Simulation summary

Calculations on the Ag-Sn compound AgSn2 (P6/mmm, hexagonal) (pressure: 2 GPa) with AM05 yield a near-Fermi-level density of states (DOS, window half-width ≈ 0.2 eV) of 0.422 states/eV per atom.

Calculations on TiN (titanium nitride) with CHGNet 0.3.0 (machine-learned potential) yield a longitudinal sound velocity v_l (polycrystalline) of 8.080 km/s, a transverse acoustic velocity v_T in polycrystalline form of 3.707 km/s and a Debye temperature (elastic) of 585.5 K. Experiment gives it a longitudinal speed of sound of 9.4 km/s (Brillouin scattering), a transverse speed of sound of 5.72 km/s (Brillouin scattering) and a Debye temperature of 636 K (B1, calorimetric, computed per mole of metal atoms only, low-temperature specific heat).

With PET-OMAD-S (machine-learned potential), we obtain for CdInAlO4 (R3m) (+1% uniaxial strain along [0001]) a mean atomic volume of 12 A^3/atom.

Calculations on AuInCl4 (R-3m) with r2SCAN (remark: doubtful) yield a near-Fermi-level density of states (DOS, window half-width ≈ 0.4 eV) of 0.926 states/eV per atom.

Calculations on InGaO3 (indium gallium oxide) (R32, rhombohedral) (biaxial ε_∥ = -1.5%, (10-10) plane) with CHGNet 0.3.0 (machine-learned potential) yield a mean atomic volume of 11 A^3/atom. Experiment gives unstrained InGaO3 (P63/mmc) a volume of 11.42 Å³/atom (diffraction).

Calculations on the Zr-Al compound ZrAl3 (I4/mmm, tetragonal) (at the lattice parameters of TiAl3) with LDA yield a near-Fermi-level density of states (DOS, window half-width ≈ 0.2 eV) of 0.331 states/eV per atom and a mean carrier speed at the Fermi energy of 5.827 10⁵ m/s.

With r2SCAN, we obtain for zinc-blende SiC a K_0 of 227 GPa. Experimentally, it has a bulk modulus of 224 GPa (β (cubic)).

With WC, we obtain for ideal β-cristobalite GeO2 an effective mass of electrons of 0.33 mₑ.

With r2SCAN, we obtain for Ir2B3 (C2/m) (-1.5% uniaxial strain along [001]) a mean atomic volume of 10 A^3/atom.

Calculations on Sr2TiTaO6 (strontium titanium tantalum oxide) (P4/mmm, tetragonal) with r2SCAN yield a near-Fermi-level density of states (DOS, window half-width ≈ 0.2 eV) of 0.216 states/eV per atom.

With PBEsol, we obtain for In3AsSb2 (I-4m2, tetragonal) (biaxial ε_∥ = +2.25%, (001) plane) (remark: without LO-TO splitting) a maximum zone-center phonon frequency (no LO-TO splitting) of 187 cm⁻¹.

Calculations on the Au-Cu-Sn compound AuCu3Sn4 (P2/m, monoclinic) with PBE yield a formation energy per atom of -0.1 eV atom⁻¹.